Simulation summary

We ran PBEsol+SOC on Al2ZnAg2Cu2Mn (P4mm) (superlattice period 1 + 1) and found that its net moment is 0.44 μB per atom.
When TaTiMn4B2 (Amm2) (1 + 1 superlattice) is calculated with PBEsol, the net moment is 0.12 μB per atom.
We ran r2SCAN on AuCuPtTi (I-4m2) and found that its net moment is 0.15 μB per atom.
When CoPt3Fe2 (P4/mmm) is calculated with r2SCAN, the net moment is 1.59 μB per atom.
We ran HSE06 on Cu3NiPt2Pd2 (P4/mmm) (superlattice period 2 + 2) and found that its net moment is 0.20 μB per atom.
When USbTe (P4/nmm) is calculated with PBEsol+SOC, the net moment is 0.68 μB per atom. In the lab, it shows a saturation moment per atom of 0.6433 μB (2 K, vibrating-sample magnetometry).
We ran PBEsol on ErGdB3C2 (Pmmm) (superlattice period 2 + 2) and found that its net moment is 1.38 μB per atom.
When Ni2CoFe (P4/mmm) is calculated with GAM, the net moment is 1.53 μB per atom.
When Co3Ir (Imm2) is calculated with PBEsol, the net moment is 1.26 μB per atom.
When Pd6CoZn (P-3m1) (superlattice period 2 + 2) is calculated with HSE06, the net moment is 0.44 μB per atom.
When TmNaSe2 (R-3m) is calculated with PBEsol+SOC, the net moment is 0.41 μB per atom.
When Gd2SbO2 (I4/mmm) is calculated with r2SCAN, the net moment is 2.80 μB per atom.
We ran MS-PBEl on GaCo3 (I4/mmm) and found that its net moment is 1.08 μB per atom.
When Ni3CoSe2S2 (Cmm2) (superlattice period 1 + 1) is calculated with PBEsol, the net moment is 0.18 μB per atom.
We ran r2SCAN on SnFe4Mn2Si (P4/mmm) (superlattice period 1 + 1) and found that its net moment is 1.47 μB per atom.
We ran TM on CrTi5 (P-62m) and found that its net moment is 0.37 μB per atom.